DFT results

compound	symmetry	functional	formation energy [eV/atom]	measured
BiAsP$_2$Se$_6$	P1, no. 1	vdW-DF-cx	-0.1	-
Mn$_3$NiN (manganese nickel nitride)	P4/nmm, no. 129	r2SCAN+rVV10	-0.4	-
PbCa$_2$Cl$_6$	P$\bar{6}$, no. 174	DFT (r2SCAN)	-2.2	-
InKBr$_3$	P$\bar{3}$, no. 147	r2SCAN+rVV10	-1.4	-
BaSO$_4$ (barium sulfate)	Cmcm, no. 63	DFT-PBE	-2.2	BaSO4 (baryte, Pnma): formation enthalpy -1473.2 kJ/mol
Cr$_5$Li$_{13}$O$_{18}$	C2/c, no. 15	r2SCAN+U+rVV10	-2.1	-
PtI$_2$ (platinum(II) iodide)	P4$_1$2$_1$2, no. 92	r2SCAN+rVV10	-0.1	PtI2 (phase not stated): formation enthalpy -17 kJ/mol (298.15 K)
Re$_3$CuLi$_2$O$_{12}$	I422, no. 97	DFT (r2SCAN)	-1.8	-
Pb2CrI6	P-1	r2SCAN+rVV10	-0.7	-
LaTlF$_6$	Pmn2$_1$, no. 31	DFT (r2SCAN)	-3.2	-
Ca(OH)2	Pna21	r2SCAN+D3	-2.0	Ca(OH)2 (P-3m1): formation enthalpy -986.1 kJ/mol, or -2.044 eV/atom (298.15 K, assessed experimental reference value)
NiCl$_2$ (nickel chloride)	Fd$\bar{3}$m, no. 227	r2SCAN+U	-1.0	NiCl2 (CdCl2 type, R-3m): formation enthalpy -305.5 kJ/mol
CdAgLu	P$\bar{6}$2m, no. 189	DFT (r2SCAN)	-0.3	-
SnTl$_4$Te$_3$	R$\bar{3}$m, no. 166	r2SCAN+rVV10	-0.3	-
AgKCl$_3$	C2/m, no. 12	r2SCAN+rVV10	-1.3	-
SnCdNa$_2$Se$_4$	Pc, no. 7	r2SCAN+rVV10	-0.9	-
Mg2PdO4	Imma	DFT (r2SCAN)	-1.9	-
Ti$_3$As$_2$Te$_2$	R$\bar{3}$m, no. 166	r2SCAN+rVV10	-0.9	-
NiCuKO$_3$	C2/c, no. 15	DFT (r2SCAN)	-1.1	-
K2Mn3F12	C2/m	r2SCAN+U	-2.8	-
Pa$_2$GeAsTe$_2$	P4$_2$/mmc, no. 131	DFT-PBEsol	-0.9	-
PbAl$_2$O$_4$ (lead aluminate)	Ama2, no. 40	r2SCAN+rVV10	-2.7	-
CoIBr	I2$_1$2$_1$2$_1$, no. 24	r2SCAN+U	-0.5	-
CuLaCa$_3$	Cmcm, no. 63	DFT (r2SCAN)	0.0	-
Os$_4$Re$_4$Nb$_7$Ta$_5$	Pmmm, no. 47	DFT (r2SCAN)	-0.4	-
GaZnAsTe	R3m, no. 160	r2SCAN+rVV10	-0.4	-
CaSnO$_6$H$_6$	R3, no. 146	r2SCAN+rVV10	-1.6	-
CuCs$_2$As	Cmcm, no. 63	DFT (r2SCAN)	-0.4	-
Zr3Ti3Si2B	P-62m	DFT-PBE	-0.7	-
MnAsO$_4$ (manganese(III) arsenate)	P$\bar{1}$, no. 2	r2SCAN+U	-1.7	-
WHf$_2$O$_7$	P$\bar{3}$, no. 147	DFT-PBE	-2.9	-
MoVLiO$_6$	Cm, no. 8	DFT-PBE	-2.2	-